Calculated properties

When O7 Pb1 V2 [P-1] is calculated with r²SCAN+U, the energy of formation is -1.91 eV per atom.

We ran r²SCAN on C1 N2 Zr3 [P-3m1] and found that its energy of formation is -1.66 eV per atom.

When C7 Sc6 Ta2 [P4332] is calculated with r²SCAN, the energy of formation is -0.70 eV per atom.

We ran r²SCAN+rVV10 on Cd1 Hg8 Pb1 Rb4 S16 Tl2 [F222] and found that its energy of formation is -0.53 eV per atom.

We ran r²SCAN on Ge1 Mn1 [P63/mmc] and found that its energy of formation is -0.13 eV per atom.

When B7 Be1 La2 [P4bm] is calculated with r²SCAN, the energy of formation is -0.49 eV per atom.

We ran r²SCAN on Ac1 Al4 [P-6m2] and found that its energy of formation is -0.28 eV per atom.

We ran r²SCAN on Lu1 Ni1 [Cmcm] and found that its energy of formation is -0.44 eV per atom. Experiment gives Lu1 Ni1 (Pnma) a formation enthalpy of -94.59 kJ/mol (powder, high-temperature direct synthesis calorimetry).

We ran r²SCAN on bixbyite-type Al2O3 and found that its energy of formation is -3.27 eV per atom. Experimentally, Al2O3 (α, R-3c) has a formation enthalpy of -1675.7 kJ/mol, or -3.4735 eV/atom.

We ran r²SCAN on N2 Pt1 Zr2 [P-3m1] and found that its energy of formation is -1.39 eV per atom.

We ran r²SCAN on Sc1 Zn1 [Pm-3m] and found that its energy of formation is -0.37 eV per atom.

When Al1 Fe5 Rh4 [Amm2] is calculated with r²SCAN, the energy of formation is -0.40 eV per atom.

When Cs1 Ga1 Hf1 Si9 Te2 Ti4 Zr1 [Pm] is calculated with r²SCAN+rVV10, the energy of formation is -0.69 eV per atom.

When N6 Pb2 Sc4 Ta3 [R3m] is calculated with r²SCAN, the energy of formation is -1.44 eV per atom.

When MgHgAl [P-3m1] is calculated with r²SCAN, the energy of formation is 0.04 eV per atom.

When Au2 C2 Ti3 [R-3m] is calculated with GGA-PBEsol, the energy of formation is -0.73 eV per atom.